| crystal | symmetry | system | theory | remark | result | observed |
|---|---|---|---|---|---|---|
| NbAu2 | P6/mmm | - | r²SCAN | - | density 15.67 g/cm³; energy above competing phases -29 meV/atom; cohesive energy 4.56 eV/atom; states at Fermi level 0.27 per eV per atom | - |
| ordered CaSe0.5S0.5 | R-3m | - | HSE | - | calculated least direct gap 3.97 eV; density 3.22 g/cm³; energy above competing phases 8 meV/atom | - |
| SnTe | R-3m | - | vdW-DF-cx | - | volume 32.3 Å³/atom | SnTe (Fm-3m): volume 31.11 Å³/atom (diffraction) |
| Y3RhSi3 | C2/m | - | r2SCAN+rVV10, from the Fermi surface | - | mean plasma frequency 2.22 eV | - |
| Li2CuAl | R-3m | - | r2SCAN+rVV10 | - | net moment 0.00 μB/atom | - |
| YCu2Ge2 | I4/mmm | - | GGA-PBEsol | - | phonon-limited resistivity at 300 K 12.6 μΩ cm | - |
| RaPH | P4/nmm | - | r²SCAN | - | volume 23.8 Å³/atom | - |
| Rb2PtP2 | Cmcm | - | HSE | - | calculated band gap 1.44 eV | - |
| PbGeTeO6 | P312 | - | HSE | - | calculated band gap 3.50 eV | - |
| RbF·H2O | Pnma | - | r²SCAN | - | volume 13.8 Å³/atom | - |
| CsKTeS2 | Cmc2_1 | - | r2SCAN+rVV10 | - | net moment 0.00 μB/atom | - |
| Zn(NH3)CN2 | Pna21 | - | r2SCAN+rVV10 | - | density 2.36 g/cm³; energy above competing phases 8 meV/atom; cohesive energy 4.12 eV/atom | - |
| K2NaGaH6 | Fm-3m | - | r²SCAN | - | highest vibration at Γ, without the longitudinal shift 1551 cm⁻¹; frequency of the strongest infrared line 650 cm⁻¹; share of the strongest infrared line in the strength of all 73 %; strength of the strongest infrared line 12223 km/mol per formula unit; strength per volume of all the infrared lines 128.07 km/mol per Å³ | - |
| BaCaBiH | P-6m2 | element: Ba | a learned potential, harmonic, on a structure that the potential relaxed and DFT didn't | - | lowest optical phonon at Γ (negative if imaginary) by a learned potential 56 cm⁻¹; highest phonon at Γ without the LO shift by a learned potential 795 cm⁻¹; lowest phonon among the waves that double the cell (negative if imaginary) by a learned potential 37 cm⁻¹; most imaginary phonon (negative, or 0 if there is none) by a learned potential 0 cm⁻¹; top of the phonon spectrum by a learned potential 942 cm⁻¹; mean phonon frequency by a learned potential 246 cm⁻¹ | - |
| Bi2HgTe4 | R-3m | - | vdW-DF-cx | - | energy of formation -0.15 eV/atom | - |
| Tl2Te3 | C2/c | - | r2SCAN+rVV10 | without LO-TO splitting | top optical phonon 147 cm-1 | - |
| Zr3Rh2 | P6_3mc | - | r²SCAN | - | energy of formation -0.64 eV/atom | - |
| ThRhP | I41md | - | r²SCAN | - | volume 19.9 Å³/atom | - |
| BaMg2RhH8 | P-3m1 | - | r2SCAN+rVV10 | - | density 3.78 g/cm³; energy above competing phases 20 meV/atom; cohesive energy 2.98 eV/atom; states at Fermi level 0.13 per eV per atom | - |
| AuPH2 | R32 | - | r2SCAN+rVV10 | - | volume 19.2 Å³/atom | - |
| Ba2TaSbO6 | R3 | - | HSE | - | calculated least direct gap 4.08 eV; density 6.80 g/cm³; energy above competing phases 116 meV/atom | - |
| UZr3C4 | I4/mmm | - | r²SCAN | - | phonon-limited resistivity at 300 K 19.1 μΩ cm | - |
| Mg5TaO3N3 | Cm | gap: HSE06, wavelength: 1550, thickness: 500 | r2SCAN+rVV10 with independent particles and HSE06's gap, where absorption reaches 1 per μm | by direct transitions alone, 0.08 eV above the indirect gap | photon energy at which absorption reaches 1 per μm 2.22 eV | - |
| LaPt3Si | P4mm | - | r²SCAN | - | density 13.28 g/cm³; states at Fermi level 0.62 per eV per atom | - |
| ordered Zr0.5Ti0.5O2 | Pca2_1 | - | LDA | - | energy of formation -3.61 eV/atom | ZrTiO4 (orthorhombic alpha-PbO2 type, disordered, Pbcn): formation enthalpy -2015 kJ/mol (powder, 298 K, oxide-melt solution calorimetry with tabulated oxide enthalpies) |
| ZnAl | R-3m | - | r²SCAN | - | mean ε2 of the transitions between bands from 800 to 2500 nm 57.2; mean absorption of a small sphere in water from 700 to 1350 nm 1.3 μm² per μm³; mean absorption of a small sphere in water from 400 to 700 nm 3.7 μm² per μm³ | - |
| demicheleite-(Cl) (BiSCl) | - | - | r2SCAN, averaged at 300 K | - | mean hole mass 0.95 mₑ | - |
| ThHg6 | P4/mmm | - | r²SCAN | - | energy of formation -0.17 eV/atom | - |
| Sn3SeS2 | Pnma | - | DD-r2SCANH with spin-orbit coupling | - | excess of the least direct gap over the band gap by DD-r2SCANH 0.23 eV | - |
| Tm4RhHg2Zn | I4/mmm | - | r²SCAN | 4f moments left out | net moment 0.00 μB/atom | - |
| CsI2Br | R3m | - | DD-r2SCANH with spin-orbit coupling | - | calculated band gap 3.16 eV | - |
| Ba4Sb2O | I4mm | - | r2SCAN+rVV10 | without LO-TO splitting | top optical phonon 216 cm-1 | - |